{"formula": "Mn3(SeO3)4", "sg": "P-1", "xc": "r2SCAN+U+rVV10", "shear modulus G [GPa]": 16, "Young modulus [GPa]": 41}
{"formula": "orthorhombic B3AsP2", "sg": "Imm2, orthorhombic", "xc": "HSE06+D3", "V/N [A^3/atom]": 11.9}
{"formula": "monoclinic Cu2Al2Te3S", "sg": "C2, monoclinic", "xc": "r2SCAN+rVV10", "formation energy [eV per atom]": -0.51}
{"formula": "(102) tetragonal KPtGa6 surface", "sg": "P4/nmm, tetragonal", "xc": "r²SCAN", "surface energy per unit area [J/m2]": 0.76}
{"formula": "trigonal Hf2N2Te", "sg": "P-3m1, trigonal", "xc": "r2SCAN+rVV10", "shear modulus G [GPa]": 80, "Young modulus [GPa]": 206}
{"formula": "tetragonal Ba3SrZr4O11Te", "sg": "P4/nmm, tetragonal", "xc": "r²SCAN", "density [g cm⁻³]": 5.86, "E_hull (compound itself excluded from the hull) [meV/atom]": 81, "cohesive energy [eV per atom]": 6.59}
{"formula": "monoclinic ZrW3Re4N12", "sg": "C2/m, monoclinic", "xc": "PBEsol", "formation energy [eV per atom]": -0.51}
{"formula": "Zn3Al2S6", "sg": "C2", "xc": "r²SCAN", "density [g cm⁻³]": 3.27, "E_hull (compound itself excluded from the hull) [meV/atom]": 20, "cohesive energy [eV per atom]": 3.77}
{"formula": "trigonal Hg3(BF4)AsS", "sg": "P3m1, trigonal", "xc": "r2SCAN+rVV10", "density [g cm⁻³]": 6.99, "E_hull (compound itself excluded from the hull) [meV/atom]": -72, "cohesive energy [eV per atom]": 3.48}
{"formula": "(100) orthorhombic GaSn2Br5 surface", "sg": "Cmcm, orthorhombic", "xc": "r²SCAN", "surface energy per unit area [J/m2]": 0.07}
{"formula": "triclinic CsRb2Sc2AlF12", "sg": "P-1, triclinic", "xc": "r²SCAN", "formation energy [eV per atom]": -3.82}
{"formula": "AlNbSe2I5", "sg": "C2/m", "xc": "rev-vdW-DF2", "net magnetic moment μ [μ_B/atom]": 0.00}
{"formula": "tetragonal GaRhTeO6", "sg": "P4_2nm, tetragonal", "xc": "r²SCAN", "net magnetic moment μ [μ_B/atom]": 0.00}
{"formula": "tetragonal HfPt5Al", "sg": "P4/mmm, tetragonal", "xc": "r²SCAN", "formation energy [eV per atom]": -0.91}
{"formula": "monoclinic Y2MgZrO6", "sg": "P2_1/c, monoclinic", "xc": "r²SCAN", "shear modulus G [GPa]": 79, "Young modulus [GPa]": 204}
{"formula": "tetragonal SrCoGe3", "sg": "I4mm, tetragonal", "xc": "r²SCAN", "bulk modulus B [GPa]": 87}
{"formula": "InSbO2F4", "sg": "P2/c", "xc": "r2SCAN+rVV10", "shear modulus G [GPa]": 41, "Young modulus [GPa]": 100}
{"formula": "cubic Ca6ZrO8", "sg": "Fm-3m, cubic", "xc": "a hybrid's calculation of manganese's light (HSE06 ΔSCF on r2SCAN+U's structure, scaled to measurement)", "luminescence energy of divalent manganese [eV]": 2.1}
{"formula": "(100) monoclinic Cu11O12 surface", "sg": "C2/m, monoclinic", "xc": "r2SCAN+U+rVV10", "surface energy per unit area [J/m2]": 0.39}
{"formula": "(20-1) monoclinic NaLiCa2Lu2Si2O8F4 surface", "sg": "P2_1, monoclinic", "xc": "r²SCAN", "surface energy per unit area [J/m2]": 1.04}
{"formula": "tetragonal LaTmO2Te", "sg": "I4mm, tetragonal", "xc": "r²SCAN", "shear modulus G [GPa]": 29, "Young modulus [GPa]": 77}
{"formula": "cubic LiMgAu", "sg": "F-43m, cubic", "xc": "r²SCAN", "density [g cm⁻³]": 6.16, "E_hull (compound itself excluded from the hull) [meV/atom]": 133, "cohesive energy [eV per atom]": 2.62, "Fermi-level density of states [per eV per atom]": 0.31}
{"formula": "monoclinic CoTi3TaO10", "sg": "C2/m, monoclinic", "xc": "r²SCAN", "shear modulus G [GPa]": 71, "Young modulus [GPa]": 189}
{"formula": "orthorhombic indium oxide chloride", "sg": "Pmmn, orthorhombic", "measured": "density = 4.64 g/cm³", "xc": "r2SCAN+rVV10", "density [g cm⁻³]": 4.75, "E_hull (compound itself excluded from the hull) [meV/atom]": -5, "cohesive energy [eV per atom]": 3.98}